{"compound": "Ti4GaC2O", "space_group": "#187", "method": "r2SCAN", "volume [Å3/atom]": 11.7}
{"compound": "TaPtNi2", "space_group": "#123", "method": "r2SCAN+rVV10", "volume [Å3/atom]": 13.2}
{"compound": "C10H8BrN3O2", "space_group": "#11", "system": "(001) biaxial strain, ε = +1%", "method": "rVV10", "volume [Å3/atom]": 10.7, "measured": "unstrained C10H8BrN3O2 (P21/m): volume = 11.25 Å³/atom (295 K, diffraction)"}
{"compound": "Ru2Ge", "space_group": "#189", "method": "LDA", "volume [Å3/atom]": 13.8}
{"compound": "FeS2I", "space_group": "#12", "method": "PBEsol", "volume [Å3/atom]": 19.4}
{"compound": "Li6PO5Br", "space_group": "F-43m", "system": "+0.5% biaxial strain in the (001) plane", "method": "PBEsol", "volume [Å3/atom]": 11.0}
{"compound": "TaV2N3", "space_group": "#155", "method": "SCAN", "volume [Å3/atom]": 9.3}
{"compound": "CuFeSb", "space_group": "#129", "method": "PET-OMat-S (machine-learned potential)", "volume [Å3/atom]": 16.0}
{"compound": "CrFeH", "space_group": "#51", "system": "(100) biaxial strain, ε = +0.75%", "method": "optB88-vdW", "volume [Å3/atom]": 8.0}
{"compound": "ordered In0.375Ga0.5Al0.125As", "space_group": "#6", "method": "r2SCAN", "volume [Å3/atom]": 24.9}
{"compound": "Fe4IrCd5", "space_group": "#123", "method": "PBEsol", "volume [Å3/atom]": 15.5}
{"compound": "CaCu2O3", "space_group": "#59", "method": "MACE-MPA-0 (machine-learned potential)", "volume [Å3/atom]": 12.8}
{"compound": "ordered NaAgGe0.5Sn0.5", "space_group": "#187", "method": "PBEsol", "volume [Å3/atom]": 20.3}
{"compound": "monoclinic benzene (C6H6)", "method": "LDA", "volume [Å3/atom]": 8.3, "measured": "volume = 8.37 Å³/atom (120 K, diffraction)"}
{"compound": "ordered GaSe0.5S0.5", "space_group": "#160", "method": "r2SCAN+D4", "volume [Å3/atom]": 23.1}
{"compound": "PN2Cl5", "space_group": "#1", "method": "PET-MAD-S 1.6+D3(BJ) (machine-learned potential)", "volume [Å3/atom]": 26.2}
{"compound": "Fe2NiP", "space_group": "#82", "method": "PBE", "volume [Å3/atom]": 11.0}
{"compound": "ordered W0.25Mo0.75Se2", "space_group": "#187", "method": "r2SCAN+D3(BJ)", "volume [Å3/atom]": 20.5}
{"compound": "ZnMn4Se2Te3", "space_group": "#119", "method": "r2SCAN", "volume [Å3/atom]": 28.9}
{"compound": "AgCuSnTe3", "space_group": "P21/m", "system": "-1.6% uniaxial strain along [100]", "method": "PBEsol", "volume [Å3/atom]": 25.0}
{"compound": "antiperovskite Ti3AlN", "system": "(111) biaxial strain, ε = +1.5%", "method": "PBEsol", "volume [Å3/atom]": 13.8}
{"compound": "Ti2TaSn", "space_group": "#131", "method": "r2SCAN+rVV10", "volume [Å3/atom]": 17.9}
{"compound": "ordered CdS0.125Se0.875", "space_group": "#156", "method": "PBEsol", "volume [Å3/atom]": 27.8}
{"compound": "A15 Cr3Ir", "method": "SCAN", "volume [Å3/atom]": 11.9, "measured": "volume = 12.85 Å³/atom (diffraction)"}
{"compound": "V2Ni", "space_group": "#139", "method": "LDA", "volume [Å3/atom]": 11.9}
{"compound": "LiY2Cu2", "space_group": "#127", "system": "at p = 4 GPa", "method": "r2SCAN", "volume [Å3/atom]": 20.0}
{"compound": "As2O3", "space_group": "R3m", "method": "rVV10", "remark": "doubtful: it relaxed to a cell whose proportions differ from the given one's by over 8%", "volume [Å3/atom]": 18.0, "measured": "As2O3 (P21/c): volume = 15.41 Å³/atom (diffraction)"}
{"compound": "ordered In0.25Al0.75As0.5P0.5", "space_group": "#156", "method": "r2SCAN", "volume [Å3/atom]": 22.9}
{"compound": "AgAlHfSe4", "space_group": "#82", "method": "HSE06", "volume [Å3/atom]": 28.4}
{"compound": "Ta3Nb2Rh", "space_group": "#123", "method": "PBEsol", "volume [Å3/atom]": 16.9}
{"compound": "Al3Mo2Cu", "space_group": "#123", "system": "(001) biaxial strain, ε = +1%", "method": "PBEsol", "volume [Å3/atom]": 14.8}
{"compound": "Co3Au3Sn2", "space_group": "#6", "method": "PBEsol", "volume [Å3/atom]": 15.6}